DFT results

- monoclinic SrTi₃O₇ (Cm): HSE calculated band gap 3.74 eV
- trigonal KY₂PaO₆ (P3̄m1): r²SCAN+rVV10 calculated band gap 3.21 eV
- triclinic La₄CuAl₃O₁₂ (P1̄): HSE calculated band gap 2.66 eV
- HfVO4 (Cmmm): r²SCAN calculated band gap 0.42 eV
- monoclinic ordered Hf₀.₅Zr₀.₅I₄ (C2): an optimally tuned hybrid with spin-orbit coupling calculated band gap 3.58 eV
- SnSe (R3m): r²SCAN+rVV10 calculated band gap 0.17 eV; vs experimental value: SnSe (orthorhombic, Pnma): band gap = 0.9 eV
- K4CuCl5 (Cmcm): HSE calculated band gap 4.10 eV
- rhombohedral Ca₃Cd₂As₂S₂ (R3̄m): HSE calculated band gap 1.79 eV
- cubic ThBe₁₃ (Fm3̄c): r²SCAN calculated band gap 0.00 eV; vs experimental value: band gap = 0 eV (a metal, no gap)
- triclinic (CSF₄)(C₂F₄)₅ (P1): HSE calculated band gap 3.34 eV
- karrooite (MgTi2O5) (Cmcm): r²SCANh calculated band gap 4.19 eV; vs experimental value: band gap = 3.4 eV (pseudobrookite)
- tetragonal ordered Sr₀.₅Ca₀.₅O (I4₁/amd): HSE calculated band gap 5.02 eV
- orthorhombic InBi (Cmcm): r²SCAN+rVV10 calculated band gap 0.00 eV
- trigonal Li₂LaAlO₄ (P3₁21): HSE calculated band gap 5.58 eV
- Li6InN3 (Cc): G0W0 with spin-orbit coupling calculated band gap 2.96 eV
- monoclinic Si₃O₃N₂ (Cc): r²SCAN calculated band gap 5.57 eV
- rhombohedral Ba₁₀Ni₅Ta₄O₃₀ (R3̄m): r²SCAN+U calculated band gap 1.97 eV
- rhombohedral TlSc₃(BO₃)₄ (R32): HSE calculated band gap 2.89 eV
- MnTi4GeO12 (Cmmm): r²SCAN+U calculated band gap 1.42 eV
- orthorhombic ordered CdTe₀.₅Se₀.₅ (Cmmm): HSE calculated band gap 1.59 eV
- SiO2 (Pm-3m): HSE calculated band gap 7.37 eV; vs experimental value: SiO2 (phase not stated): band gap = 9.0 eV (indirect)
- monoclinic BaSr₁₁Fe₈O₂₄ (C2/m): r²SCAN calculated band gap 1.77 eV
- orthorhombic BaSrCuH₄F (Ama2): r²SCAN+rVV10 calculated band gap 2.25 eV
- monoclinic KNaAc₂N₄H₄ (Cm): DD-r²SCANH with spin-orbit coupling calculated band gap 3.53 eV
- cubic Li₂PdCu (Fm3̄m): r²SCAN calculated band gap 0.00 eV
- Ag32O15N16TeS8 (P1): r²SCANh calculated band gap 1.60 eV
- triclinic In₁₃Ga₁₄Sn₂P₂₇ (P1), no spin: r²SCANh calculated band gap 0.73 eV
- PbSbF7 (P21): r²SCAN calculated band gap 4.94 eV
- tetragonal InPS₄ (I4̄): HSE calculated band gap 3.58 eV; vs experimental value: band gap = 3.44 eV
- hexagonal NaMgH₃ (P6₃/mmc): r²SCAN+rVV10 calculated band gap 2.51 eV
- Sr2NF (R-3m): HSE calculated band gap 2.62 eV
- Cu2Ti8O17 (P-1): r²SCAN+U calculated band gap 1.43 eV